With DSH, we obtain for anticotunnite lithia a calculated widest gap near the Fermi level of 9.307 eV and a calculated gap between filled and empty levels of 9.307 eV. As measured, Li2O (Fm-3m) has a band gap of 8.0 eV.
With MS1, we obtain for the (100) surface of CaSn2Te3 (Immm) (11.2 Å film) an ionization potential of 4.07 eV.
With rev-vdW-DF2, we obtain for a neutral Pd vacancy in La2Pt3PdSn2 (P3m1) (32-atom cell) a density of states within about 0.4 eV of the Fermi level of 0.621 states/eV per atom.
Calculations on the (11-20) surface of UCu2P2 (P-3m1) (3.8 Å film) with HSE06 (remark: doubtful: it includes the strain energy of another functional's geometry) yield a surface energy of 1.02 J/m².